Compound, Space group, Case, Functional, Remark, Result, expt.
tetragonal Al2CuRh, P4/mmm, -, PET-OMAD-S (machine-learned potential), -, ΔHf -0.66 eV/atom, -
ZnSiO3, Cm, -, DFT-PBE, doubtful, harmonic average of the effective mass of holes over crystal directions 1.416 m0, -
tetragonal TiZrPb2O6, P4mm, -1.2% (001) biaxial strain, DFT-PBEsol, -, cell volume per atom 13.4 Å³ per atom, -
tetragonal MgSnO2, P4mm, -, DFT (LDA), doubtful: it includes the strain energy of another functional's geometry, ΔHf -2.05 eV/atom, -
monoclinic NbTaO5, P2/m, -, DFT-PBEsol, -, ΔHf -2.81 eV/atom, -
Bi3Te2Se, P3m1, "+1% biaxial strain in the (0001) plane, other dimensions held", PBE+D3(BJ), -, energy difference ΔE with respect to the unstrained lattice 1.941 meV per atom; average in-plane stress (tensile positive) 0.961 GPa, -
half-Heusler BiPdDy, -, -, DFT-PBE, not the ground state, ΔHf -0.86 eV/atom, -
trigonal GaIn3Se4, P3m1, -0.5% (11-20) biaxial strain, PBE+D3(BJ), -, a-axis length 3.950 Å; lattice constant c 16.52 Å; ρ_calc 5.413 g/cc; average nearest-neighbor distance ⟨dNN⟩ 2.612 Å; shortest center-to-vertex distance in the Se coordination polyhedron 2.532 Å; longest Se–X distance (X = first-shell neighbor) 2.644 Å, -
alpha-ZrSi, -, +1.5% (001) biaxial strain, DFT-PBEsol, -, a-axis length 7.049 Å; unit-cell edge length b 3.828 Å; lattice constant c 5.239 Å; ρ_calc 5.605 g/cc; average nearest-neighbor distance ⟨dNN⟩ 2.605 Å; shortest center-to-vertex distance in the Si coordination polyhedron 2.481 Å, "ZrSi (Pnma): a = 6.993, b = 3.784, c = 5.3 Å (powder, Debye-Scherrer XRD, on the paper's own axes); unstrained ZrSi (FeB type, Pnma): density 5.65 g/cm³ (x-ray)"
cubic PbCsI3, -, external pressure of 2 GPa, DFT (LDA), -, computed minimum direct band gap 0.682 eV, -
hexagonal SiC, P63/mmc, -, PBE+D3(BJ), -, a-axis length 3.085 Å; lattice constant c 7.665 Å; ρ_calc 2.107 g/cc; average nearest-neighbor distance ⟨dNN⟩ 1.781 Å, "SiC (moissanite, P63mc): density 3.22 g/cm³ (synthetic)"
orthorhombic Pt4GeSi3, Pmc21, -, DFT-r2SCAN, -, a-axis length 3.623 Å; unit-cell edge length b 12.04 Å; lattice constant c 5.668 Å; ρ_calc 12.59 g/cc; average nearest-neighbor distance ⟨dNN⟩ 2.429 Å; shortest center-to-vertex distance in the Ge coordination polyhedron 2.489 Å, -
GaGe, F-43m, -, MACE-MPA-0 (machine-learned potential), -, cell volume per atom 24.3 Å³ per atom, -
hcp Re, P63/mmc, uniaxially strained by +1.6% along [1-100], DFT-PBE, -, cell volume per atom 15.0 Å³ per atom, unstrained Re (P63/mmc): volume 14.71 Å³/atom (diffraction)
orthorhombic ScB7N8, Imm2, -, DFT (LDA), doubtful: it includes the strain energy of another functional's geometry, ΔHf -1.01 eV/atom, -
tetragonal Hf2PbBaO6, P4/mmm, +0.75% (110) biaxial strain, DFT-PBE, -, computed energy band gap 3.38 eV, -
PtNi5, Cmmm, "+2% uniaxial strain along [001], other dimensions held", MACE-MPA-0 (machine-learned potential), -, energy difference ΔE with respect to the unstrained lattice 4.157 meV per atom; stress along the uniaxial loading direction (positive for tension) 5.559 GPa, -
hexagonal NbP, P63/mmc, initial structure: wurtzite, PW91, -, cell volume per atom 19.6 Å³ per atom, -
NiO, Fm-3m, +1.2% biaxial strain in the (001) plane, DFT-PBE, not the ground state, longest Ni–X distance (X = first-shell neighbor) 2.128 Å, -
tetragonal Be4HgTe5, I-4, -, LAK, doubtful: it includes the strain energy of another functional's geometry, ΔHf -0.27 eV/atom, -
rhombohedral MoTi, R-3m, external pressure of 1.5 GPa, DFT-r2SCAN, -, a-axis length 3.030 Å; lattice constant c 12.12 Å; ρ_calc 7.437 g/cc; average nearest-neighbor distance ⟨dNN⟩ 2.672 Å; shortest center-to-vertex distance in the Mo coordination polyhedron 2.672 Å; longest Mo–X distance (X = first-shell neighbor) 3.030 Å, -
hexagonal AgK5Se3, P-62m, -, PET-OMat-S (machine-learned potential), -, lowest optical-branch frequency at the BZ center (negative for an imaginary mode) 24.28 1/cm, -
AuO2, Cmcm, +3% biaxial strain in the (001) plane, DFT (LDA), doubtful: it relaxed to a cell whose proportions differ from the given one's by over 8%, energy difference ΔE with respect to the unstrained lattice 16.82 meV per atom; average in-plane stress (tensile positive) 7.263 GPa, -
cubic AlAg2Mg, Fm-3m, -, PBEsol+D3(BJ), -, cell volume per atom 15.9 Å³ per atom, -
GeSiN2, P3m1, -, PBE+D3(BJ), -, conduction-band effective mass 0.51 m0, -
cubic double perovskite OsCaBa2O6, -, -, DFT-PBE, -, magnetization M 0.20 Bohr magnetons per atom, -
h-BN, -, external pressure of 2 GPa, LDA (VWN), -, computed energy band gap 3.12 eV, "BN (hexagonal, P63/mmc) at ambient pressure: band gap 6.4 eV (approximate)"
tetragonal WMgSr2O6, I4/m, uniaxially strained by -0.8% along [001], DFT-PBEsol, -, energy difference ΔE with respect to the unstrained lattice 0.560 meV per atom; stress along the uniaxial loading direction (positive for tension) -1.648 GPa, -
tetragonal BiSbO4, P-4m2, external pressure of 5 GPa, DFT-PBEsol, -, a-axis length 3.622 Å; lattice constant c 5.629 Å; ρ_calc 8.877 g/cc; average nearest-neighbor distance ⟨dNN⟩ 2.172 Å; shortest Bi–X distance (X any atom) 2.273 Å, -
HfZr3O8, P-4m2, +3% biaxial strain in the (001) plane, DFT-PBEsol, doubtful, harmonic average of the effective mass of holes over crystal directions 1.299 m0, -
orthorhombic TaBiSr2O6, Pmm2, -, rev-vdW-DF2, doubtful, conduction-band effective mass 3.00 m0, -
SrCaHf2O6, P4/mmm, -, vdW-DF-cx, -, ΔHf -3.55 eV/atom, -